DFT results

Within DFT (PBEsol), TiS [P63/mmc] (remark: without LO-TO splitting) is found to have a highest-frequency Γ mode without LO–TO splitting of 364 cm⁻¹. Within rVV10, monoclinic H$_2$MnO$_2$ [C2/m] is found to have a net magnetization of 0.00 μ_B/atom. Within SevenNet-0 (machine-learned potential), Nb2RuIrO8 [Cmmm] (+1.5% uniaxial strain along [010]) is found to have a total energy per atom referenced to zero strain of 2.264 meV/atom and a stress along the uniaxial loading direction (positive for tension) of 4.104 GPa. Within DFT (PBE), CaMg2As2 [P-3m1] (+0.8% biaxial strain in the (0001) plane) is found to have a computed minimum direct band gap of 1.443 eV. hexagonal CsCoCl$_3$ (cesium cobalt trichloride) [P6$_3$/mmc] (spins alternating (0001) planes) was studied in DFT (PBE), where its density of states N(E) averaged over approximately E$_F$ ± 0.2 eV equals 1.302 states/eV per atom, its maximum atom-resolved spin moment equals 2.389 μ_B and its energy relative to the ferromagnetically initialized state equals 127.2 meV per Co atom. In experiments on CsCoCl3 (P63/mmc), the ordered moment is 3.11 μB (single crystal, for Co, neutron diffraction). Within DFT (PBEsol), B20 MnSi [P213] (+2.4% uniaxial strain along [110]) is found to have a mass density of 6.084 g cm⁻³, a ⟨d$_{NN}$⟩ of 2.269 Å, a minimum first-shell distance around Si of 2.254 Å, a maximum distance from Si to its first-shell neighbors of 2.828 Å and a strain averaged over the two transverse directions of -0.506 %. When unstrained MnSi (cubic, P213) is measured, the density is 5.9 g/cm³. Within DFT (PBE), trigonal HfLaO$_6$Ta [P312] is found to have an atomic volume of 14.5 Å3/atom. rhombohedral Pb$_2$SSe [R-3m] (at 2 GPa) was studied in HSE06 hybrid DFT, where its computed band gap E$_g$ equals 0.58 eV. Experimentally, PbS0.5Se0.5 (alloy, Fm-3m) at ambient pressure has a band gap of 0.33 eV (300 K).